| Formula | Space group | Case | Theory | Remark | Highest optical phonon frequency at Γ [cm^-1] | experimental value |
|---|---|---|---|---|---|---|
| Ga$_{2}$CS | P3m1 | - | PET-OMAD-S (machine-learned potential) | without LO-TO splitting | 615 | - |
| IrPt | R-3m | - | DFT (r2SCAN) | without LO-TO splitting | 199 | - |
| In2GaAlO6 | P-6m2 | +2% biaxial strain in the (0001) plane, other dimensions held | DFT (PBE) | without LO-TO splitting | 669 | - |
| WMoO$_{6}$ (tungsten molybdenum oxide) | P4mm | - | DFT (PBEsol) | without LO-TO splitting | 1009 | - |
| Ru-Ir-Co compound RuIrCo$_{2}$ | P4/mmm | - | DFT (PBEsol) | without LO-TO splitting | 230 | - |
| Nb-Mo compound NbMo$_{2}$ | P$\bar{3}$m1 | +1.2% isotropic strain within the (0001) plane | DFT (r2SCAN) | without LO-TO splitting | 230 | - |
| 3R-GaSe | - | - | r2SCAN+D3(BJ) | without LO-TO splitting | 314 | highest zone-centre phonon = 307.4 cm⁻¹ (γ, single crystal, 298 K, A1 mode, Raman scattering) |
| Zn$_{2}$PI | R3m | at 0.5 gigapascals | DFT (PBEsol) | without LO-TO splitting | 354 | - |
| Ge$_{3}$Sn$_{3}$N$_{8}$ | P$\bar{6}$ | - | PET-OMat-S (machine-learned potential) | without LO-TO splitting | 810 | - |
| B1 CdO | - | - | PET-OMat-S (machine-learned potential) | without LO-TO splitting | 232 | highest zone-centre phonon = 262 cm⁻¹ (rocksalt, infrared measurements) |
| ZrSiO$_{4}$ | F$\bar{4}$3m | - | DFT (PBEsol) | without LO-TO splitting | 1049 | ZrSiO4 (zircon, tetragonal, I41/amd): highest zone-centre phonon = 1008 cm⁻¹ (Raman spectroscopy) |
| Ni-Pd compound Ni$_{3}$Pd | Pmm2 | - | EAM (force field) | without LO-TO splitting | 275 | - |